DFT results

Q: What does PBEsol give for RbKAu2 (space group Fm-3m) (at 3 GPa)?
A: The softest optical mode frequency at q = 0 (negative if unstable) is 43.94 cm⁻¹.

Q: What does PBE give for rhombohedral Ag-Au-Cd-Bi compound AgAuCd2Bi2 (space group R3m) (-1% (0001) biaxial strain)?
A: The DOS within ~0.2 eV of E_F is 0.366 states/eV per atom, the total energy per atom referenced to zero strain is 0.949 meV per atom and the mean in-plane stress σ_∥ (positive = tensile) is -0.569 GPa.

Q: What does PBEsol give for B2 AlIr?
A: The calculated bandgap is 0.00 eV.

Q: What does AM05 give for fcc yttrium(III) hydride (-2.4% (001) biaxial strain)?
A: The cell volume per atom is 8.3 Å^3/atom.
In the lab, unstrained YH3 (P-3c1) shows a volume of 9.57 Å³/atom (diffraction).

Task: estimate the PET-OMat-S (machine-learned potential) result for rhombohedral GeSi6C7 (space group R3m).
Answer: elastic stiffness constant C44 151.9 GPa

Task: estimate the PBE result for monoclinic SnPS3 (space group P21/c) (+0.75% (001) biaxial strain).
Answer: longest S–X distance (X = first-shell neighbor) 2.054 Å and lattice strain perpendicular to the (001) planes -0.743 %

Task: estimate the PBEsol result for YScIn2N4 (space group Pmmm) (+1% uniaxial strain along [001]).
Answer: cell volume per atom 12.8 Å^3/atom

Task: estimate the LAK result for orthorhombic BiPO4 (bismuth orthophosphate) (space group Cmcm).
Answer: cell volume per atom 13.6 Å^3/atom
Experiment gives BiPO4 (P21/m) a volume of 13.44 Å³/atom (diffraction).

Task: estimate the LDA result for cubic Cr-Rh compound CrRh3 (space group Pm-3m).
Answer: cell volume per atom 12.8 Å^3/atom

Q: What does LAK give for trigonal Ga3NPSb (space group P3m1)?
A: The DOS within ~0.2 eV of E_F is 0.149 states/eV per atom.

Task: estimate the HSE06@PBE result for tetragonal In2AlAs3 (indium aluminum arsenide) (space group I-4m2) (-3.6% biaxial (110) strain at constant perpendicular cell length).
Answer: calculated bandgap 1.11 eV

Task: estimate the PBE result for an ultrathin sheet of Mo2TaS5Se.
Answer: heat of formation -0.90 eV/atom

Q: What does GFN1-xTB (tight binding) give for orthorhombic AlB3N4 (space group Pmm2) (remark: doubtful: it relaxed to a cell whose proportions differ from the given one's by over 8%)?
A: The cell volume per atom is 11.5 Å^3/atom.

Task: estimate the PBE+D3(BJ) result for VReS3Se (space group P3m1).
Answer: cell volume per atom 17.3 Å^3/atom

Task: estimate the PBEsol result for trigonal ordered CdSe0.25Te0.75 (space group P3m1) (+2% biaxial (0001) strain at constant perpendicular cell length).
Answer: effective mass of electrons 0.04 m_0

Task: estimate the PBE result for monoclinic ordered Ge0.5Si0.5O2 (space group P2/c) (+2% biaxial (001) strain at constant perpendicular cell length).
Answer: calculated bandgap 2.42 eV

Q: What does PBEsol give for PtOS (space group Cmmm)?
A: The DOS within ~0.2 eV of E_F is 0.659 states/eV per atom.

Q: What does HSE06 give for rock-salt CsBr (space group Fm-3m) (-1.5% biaxial strain in the (001) plane)?
A: The calculated minimum vertical band gap is 5.457 eV.
Experimentally, unstrained CsBr (Pm-3m) has a band gap of 7.3 eV.

Q: What does PBEsol give for A7 elemental antimony?
A: The a-axis length is 4.311 Å, the c is 11.02 Å, the crystal density is 6.840 g/cm3 and the avg. NN distance r_NN is 2.922 Å.
Experimentally, it has a = 4.307, c = 11.273 Å (A7, 299 K) and a density of 6.62 g/cm³ (trigonal, 293 K).

Q: What does PET-OMAD-S (machine-learned potential) give for hexagonal TiSiC2 (space group P63mc) (+3% biaxial (0001) strain at constant perpendicular cell length)?
A: The total energy per atom referenced to zero strain is 26.16 meV per atom and the mean in-plane stress σ_∥ (positive = tensile) is 11.22 GPa.

Task: estimate the LDA result for an ultrathin sheet of ZrCl (zirconium(I) chloride) (+0.8% in-plane biaxial strain).
Answer: softest optical mode frequency at q = 0 (negative if unstable) 83.17 cm⁻¹

Task: estimate the WC result for Sr2HfPbO6 (space group I4/m).
Answer: calculated minimum vertical band gap 2.458 eV

Q: What does PBE give for Be4Se3S (space group P-43m) (-3% biaxial strain in the (111) plane)?
A: The static relative permittivity is 7.5.

Task: estimate the PBE result for orthorhombic TiPdSi (titanium palladium silicide) (space group F222).
Answer: DOS within ~0.2 eV of E_F 0.818 states/eV per atom